Computed values

Hg3MgNiRh (C2/m, monoclinic), at 8 GPa
functional: r2SCAN+rVV10
calculated bandgap energy: 0.0 eV

CGe (P42/mnm, tetragonal)
functional: DSH
calculated bandgap energy: 3.2 eV

Al7GaN4Sb4 (R3m, rhombohedral)
functional: HSE12s+SOC
calculated bandgap energy: 0.0 eV

alpha-Al4C4Si, +0.75% uniaxial strain along [11-20]
functional: HSE06
calculated bandgap energy: 1.9 eV
experiment: unstrained Al4C4Si (hexagonal wurtzite-type Al4C4Si, P63mc): band gap = 2.5 eV (phase modulated spectroscopic ellipsometry)

C3Si2Ti (P3m1, trigonal), at 10 GPa
functional: LDA
calculated bandgap energy: 0.9 eV

AuPS2 (Pm, monoclinic), +2% biaxial strain in the (100) plane
functional: HSE06+D3
calculated bandgap energy: 1.4 eV

NbTa2 (Fd-3m, cubic)
functional: GGA-PBEsol
calculated bandgap energy: 0.0 eV

ordered ZnS0.5Se0.5 (P-4m2, tetragonal), at 4.5 GPa
functional: HSE06
calculated bandgap energy: 2.9 eV